DFT results

At the HSE06 level, FrZnAs [P-6m2] shows a heat of formation of -0.45 eV atom⁻¹.
At the r²SCAN+SOC level, Hf2Zr2CN [Cmmm] (remark: doubtful: it includes the strain energy of another functional's geometry) shows a heat of formation of -1.07 eV atom⁻¹.
At the BLYP level, La2Ir2Ni [Immm] shows a heat of formation of -0.71 eV atom⁻¹.
According to MS0, Sc3RhNi2Si3 [Amm2] (remark: doubtful: it includes the strain energy of another functional's geometry) has a heat of formation of -0.83 eV atom⁻¹.
At the r2SCAN level, Ti3Ga [Pmmn] shows a heat of formation of -0.35 eV atom⁻¹.
At the WC level, SrRh2Bi2 [P2_1/m] (remark: doubtful: it includes the strain energy of another functional's geometry) shows a heat of formation of -0.43 eV atom⁻¹.
At the PET-OMat-S (machine-learned potential) level, TiFeAs [P-62m] shows a heat of formation of -0.65 eV atom⁻¹.
According to PBEsol, MnCo2Sn [P4/mmm] has a heat of formation of -0.03 eV atom⁻¹. When MnCo2Sn (Fm-3m) is measured, the formation enthalpy is -62.5 kJ/mol (give or take 0.029, at 298 K, by direct synthesis calorimetry).
At the PBEsol level, SnGe14Si [P3m1] shows a heat of formation of 0.03 eV atom⁻¹.
At the PET-MAD-S 1.6 (machine-learned potential) level, BeCdSe2 [Pmn2_1] shows a heat of formation of -0.81 eV atom⁻¹.
According to LDA, Ge2Te3 [P-31m] has a heat of formation of -0.03 eV atom⁻¹.
At the LDA level, TaIrCu3Ni [R3m] (remark: doubtful: it includes the strain energy of another functional's geometry) shows a heat of formation of -0.18 eV atom⁻¹.
At the r²SCAN+D3(BJ) level, a sheet of Sb6S4Te5 [Cm] (1 layer) shows a heat of formation of -0.13 eV atom⁻¹.
At the HSE06 level, Au4Mg2SiGeS6Se2 [Cm] shows a heat of formation of -0.50 eV atom⁻¹.
According to LDA, CsKTe3 [Cmc2_1] (remark: doubtful: it includes the strain energy of another functional's geometry) has a heat of formation of -0.69 eV atom⁻¹.
According to HSE06, Fr8Hg2As3P [Pm] has a heat of formation of -0.40 eV atom⁻¹.